Computed values

compound  space group  case  theory  result  experiment
C49-titanium disilicide  -  no spin  r²SCAN  energy of formation -0.55 eV/atom  TiSi2 (Fddd): formation enthalpy -170.9 kJ/mol (powder, high-temperature calorimetry)
hexagonal TaMo2C2  P6_3/mmc  -  r²SCAN  energy of formation -0.08 eV/atom  -
orthorhombic Cs2NiO3  Cmce  -  r²SCAN  net moment 0.00 μB/atom  -
tetragonal Ba3Os5O15  P4/mbm  -  GGA-PBEsol  theoretical band gap 0.00 eV  -
TiSi  Cmcm  -  r²SCAN  density 4.27 g/cm³; energy above competing phases -40 meV/atom; cohesive energy 5.47 eV/atom; states at Fermi level 0.31 per eV per atom  TiSi (orthorhombic, Pnma): density 4.32 g/cm³ (theoretical density)
triclinic PbBi2MgO8  P-1  -  r²SCAN  density 8.13 g/cm³; energy above competing phases 36 meV/atom  -
orthorhombic VFe2B4  Immm  -  r²SCAN  net moment 0.00 μB/atom  -
Sc2SnTe5  I4/mmm  -  r²SCAN+rVV10  net moment 0.00 μB/atom  -